In the lab, HfTiO4 (orthorhombic alpha-PbO2 type, disordered, Pbcn) shows a formation enthalpy of -2034 kJ/mol (powder, 298 K, oxide-melt solution calorimetry with tabulated oxide enthalpies). With r2SCAN meta-GGA, we obtain for ordered Hf₀.₅Ti₀.₅O₂ (P2₁2₁2) a formation energy of -3.52 eV/atom.
Calculations on Hf4TiC5 (I4/m) with r2SCAN meta-GGA yield a formation energy of -1.03 eV/atom.
Calculations on Pd6 Sb3 Sn6 Zr5 (P222₁) with DFT (PBEsol) yield a formation energy of -0.64 eV/atom.
Calculations on La2 Mn1 O6 Ta1 (P2₁/c) with r2SCAN meta-GGA yield a formation energy of -3.14 eV/atom.
Calculations on Al1 Cu1 Mn2 O6 (P1) with r2SCAN+U yield a formation energy of -2.04 eV/atom.
With r2SCAN+rVV10, we obtain for NaY2Te4 (R-3m) a formation energy of -1.39 eV/atom.
Calculations on Hf1 N5 Y4 (R3̄m) with r2SCAN meta-GGA yield a formation energy of -1.96 eV/atom.
Calculations on Ti2Sn2N (R-3m) with r2SCAN meta-GGA yield a formation energy of -0.79 eV/atom.
Calculations on Cs2 Pd9 Pt4 Rh2 Te30 (P3̄1m) with r2SCAN meta-GGA yield a formation energy of -0.43 eV/atom.
With r2SCAN+rVV10, we obtain for Ge1 Mg1 Mo2 O12 Ta2 (Cmmm) a formation energy of -2.55 eV/atom.
When GeSe2 (P21/c) is measured, the formation enthalpy is -102 kJ/mol (by combustion calorimetry in fluorine). Calculations on germanium diselenide (P3̄m1) with r2SCAN+rVV10 yield a formation energy of -0.17 eV/atom.
With r2SCAN meta-GGA, we obtain for Au2 Hf3 N6 Zr4 (R3̄m) a formation energy of -1.64 eV/atom.
Calculations on C3 Ce2 Ta2 (C2/m) with r2SCAN meta-GGA yield a formation energy of -0.57 eV/atom.
With r2SCAN+rVV10, we obtain for Ag2 K1 O4 V1 (I4/mcm) a formation energy of -1.61 eV/atom.
With r2SCAN meta-GGA, we obtain for IrPd11Au4Sn12Sb4 (Cm) a formation energy of -0.38 eV/atom.
With r2SCAN meta-GGA, we obtain for CsThRu4As4 (P4/mmm) a formation energy of -0.62 eV/atom.